r²SCAN+D3(BJ) predicts that MoVSSe3 [P3m1] has a volume of 20 Å³/atom.

GFN1-xTB (tight binding) gives B3N2P [I-4m2] (+4.5% uniaxial strain along [100]) (remark: without LO-TO splitting) a highest zone-center phonon frequency of 962 cm-1.

r²SCAN+SOC gives SnCuPd2 [P4/mmm] a volume of 15 Å³/atom.

DFT-PBEsol predicts that MgSc2Pd3 [P4/mmm] (+2.4% uniaxial strain along [110]) has a lowest optical phonon at the zone centre (negative if imaginary) of 79.29 cm⁻¹.

DFT-HSE06 gives K6AgAuO2 [P-6m2] a density of 2.777 g/cm³, a mean distance to the nearest neighbour of 2.803 Å, a lattice constant a of 7.601 Å, a lattice constant c of 6.830 Å and a mean distance from the K site to its 2 nearest neighbours of 2.551 Å.

PET-MAD-S 1.6 (machine-learned potential) gives La2BaSe3 [P-3m1] (+1.2% shear strain between [11-20] and [0001]) (remark: without LO-TO splitting) a highest zone-center phonon frequency of 173 cm-1.

DFT (LDA) gives Zn2Ge [Fm-3m] (on the lattice of Zn2Si) (remark: without LO-TO splitting) a highest zone-center phonon frequency of 199 cm-1.

PET-OMAD-S (machine-learned potential) predicts that SnInCu2Pd2 [I4mm] (+1.6% biaxial strain in the (110) plane, other dimensions held) (remark: without LO-TO splitting) has a highest zone-center phonon frequency of 198 cm-1.

DFT-r2SCAN gives Ac4N2O3 [C2/m] a bulk modulus of 79 GPa.

r²SCAN+rVV10 gives InSi2HS [P3m1] a theoretical smallest direct gap of 2.084 eV.

DFT-PBEsol gives LiY3Mg2 [P4/mmm] a lowest optical phonon at the zone centre (negative if imaginary) of 79.14 cm⁻¹.

PET-OMat-S (machine-learned potential) gives ordered La2Se1.5S1.5 [Pmc21] a formation energy of -2.1 eV/atom.

DFT-HSE06 predicts that L10 CrPt [P4/mmm] has a net magnetic moment of 0.0 μB/atom.

DFT-r2SCAN predicts that Al2PtSc6 [P-62m] (on the lattice of Hf6PtAl2) has a density of states within about 0.2 eV of the Fermi level of 1.233 states/eV per atom.

DFT (LDA) predicts that TiMo3Se2Te6 [P3m1] (+1% uniaxial strain along [1-100]) has a density of states within about 0.4 eV of the Fermi level of 0.310 states/eV per atom.

DFT-HSE06 gives Cs3ClI2 [P-3m1] a volume of 54 Å³/atom.

rVV10 predicts that SeTe2 [P1] (+1% biaxial strain in the (001) plane, other dimensions held) has an energy relative to the unstrained cell of 1.627 meV/atom and a mean in-plane stress, positive in tension of 0.780 GPa.

DFT-r2SCAN predicts that Rb2TeCl4I2 [I4/m] has a hole mass (harmonic mean over directions) of 1.410 m_e.

DFT-PBEsol predicts that Ca2LiPSe [P4/mmm] (remark: without LO-TO splitting) has a highest zone-center phonon frequency of 718 cm-1.

DFT-r2SCAN predicts that divanadium carbide [R-3m] (on the lattice of Mo2C) (remark: without LO-TO splitting) has a highest zone-center phonon frequency of 640 cm-1.

DFT-r2SCAN gives pyrite-type platinum diantimonide [Pa-3] (-2.25% biaxial strain in the (001) plane, other dimensions held) a density of states within about 0.4 eV of the Fermi level of 0.115 states/eV per atom, an energy relative to the unstrained cell of 23.06 meV/atom and a mean in-plane stress, positive in tension of -7.620 GPa.

r²SCAN+SOC gives Ge3Pb3C2 [Pmm2] a volume of 22 Å³/atom.

DFT-HSE06 predicts that cubic yttria [Ia-3] (remark: without LO-TO splitting) has a highest zone-center phonon frequency of 596 cm-1. As measured, it has a highest zone-centre phonon of 592 cm⁻¹ (powder, Raman).

DFT-r2SCAN predicts that ordered Cd0.25Zn0.75O [P-43m] has a mean electron effective mass of 0.13 m_e.

DFT-r2SCAN predicts that Al2CuS3Br [Cm] has a mean distance from Al to its 4 nearest neighbours of 2.277 Å.

DFT-HSE06 predicts that InAg2 [Cm] has a formation energy of -0.1 eV/atom.

vdW-DF-cx gives monoclinic BaCO3 [P21/m] a volume of 15 Å³/atom. When BaCO3 (Pnma) is measured, the volume is 15.19 Å³/atom (diffraction).

PET-OMat-S (machine-learned potential) predicts that InNiAuPd [Pmmm] has a formation energy of -0.3 eV/atom.

DFT-PBEsol predicts that Zn4Rh2La [I4/mmm] has a phonon-limited resistivity at 300 K of 30 μΩ cm.

optB86b-vdW predicts that PbMn5 [Cmmm] has a density of states within about 0.2 eV of the Fermi level of 1.024 states/eV per atom, a spin polarisation near the Fermi level of -5.53 % and a largest spin moment on one atom of 2.971 μB.

DFT-r2SCAN gives SrO2 [I4/mmm] a theoretical band gap of 3.5 eV.

MACE-MPA-0 (machine-learned potential) gives CuPdHfSi2 [I-4m2] a shear modulus (Hill average) of 62.66 GPa, a Young's modulus (Hill average) of 166.9 GPa, an elastic constant C11 of 206.3 GPa, an elastic constant C12 of 132.2 GPa, an elastic constant C13 of 134.9 GPa and an elastic constant C33 of 288.9 GPa.